Task: estimate the HSE06 hybrid DFT result for Mg$_{2}$Ga(0001) surface (space group P6$_{3}$/mmc, #194) (film thickness 14.4 Å).
Answer: calculated energy gap 0.00 eV

Task: estimate the HISS result for ordered In$_{0.5}$Ga$_{0.5}$Te(101) surface (space group I4/mcm, #140) (film thickness 5.2 Å).
Answer: calculated energy gap 0.87 eV

Q: What does r2SCAN meta-GGA give for Sc$_{3}$Au$_{2}$Cu(101) surface (space group P4/mmm, #123) (film thickness 6.3 Å)?
A: The calculated energy gap is 0.00 eV.

Task: estimate the HSE06 hybrid DFT result for ordered Cd$_{0.25}$Zn$_{0.75}$S(11$\bar{2}$0) surface (space group R3m, #160) (film thickness 9.6 Å).
Answer: calculated energy gap 3.22 eV
As measured, Cd0.25Zn0.75S (alloy, P63mc) has a band gap of 3.2 eV (film, optical absorption).

Task: estimate the MN15-L result for Nb$_{3}$Zr$_{3}$GeSi$_{2}$ (space group P$\bar{6}$2m, #189).
Answer: calculated energy gap 0.00 eV

Q: What does DFT (PBEsol) give for the (10-10) surface of TiNbFe4 (space group P-3m1) (8.1 Å film)?
A: The calculated energy gap is 0.00 eV.

Q: What does vdW-DF-C09 give for half-Heusler TiNiSb?
A: The calculated energy gap is 0.00 eV.

Q: What does DFT (PBEsol) give for BaLa$_{3}$TeS$_{3}$ (space group Imma, #74)?
A: The calculated energy gap is 0.00 eV.

Task: estimate the r2SCAN meta-GGA result for Ti$_{5}$Ni$_{6}$Al(001) surface (space group Immm, #71) (film thickness 6.0 Å).
Answer: calculated energy gap 0.00 eV

Task: estimate the PBE0 result for Al$_{3}$Ga$_{2}$N$_{3}$As$_{2}$ (space group C2, #5).
Answer: calculated energy gap 2.69 eV

Q: What does HSE06 hybrid DFT give for BaHfAs$_{2}$(11$\bar{2}$0) surface (space group P6$_{3}$/mmc, #194) (film thickness 10.0 Å) (remark: doubtful)?
A: The calculated energy gap is 0.24 eV.

Task: estimate the HSE06 hybrid DFT result for a (100) film of NbPt$_{6}$Ni$_{2}$ (thickness ≈ 11 Å, indices referred to the ordered cell, Au substituted for the outermost Pt).
Answer: calculated energy gap 0.00 eV

Task: estimate the HSE06 hybrid DFT result for Pd$_{4}$Au$_{3}$Sn$_{2}$ (space group C2/m, #12).
Answer: calculated energy gap 0.00 eV

Task: estimate the HSEsol result for a (010) film of Ag$_{2}$PdF$_{4}$ (thickness ≈ 9 Å, indices referred to the ordered cell, Cl substituted for the outermost F).
Answer: calculated energy gap 2.89 eV

Task: estimate the HSE06 hybrid DFT result for ZrIrGa$_{2}$(110) surface (space group Cmcm, #63) (film thickness 7.7 Å).
Answer: calculated energy gap 0.00 eV

Q: What does PBEsol+DMFT give for BaVSn$_{2}$F$_{8}$ (space group P$\bar{1}$, #2)?
A: The calculated energy gap is 2.70 eV.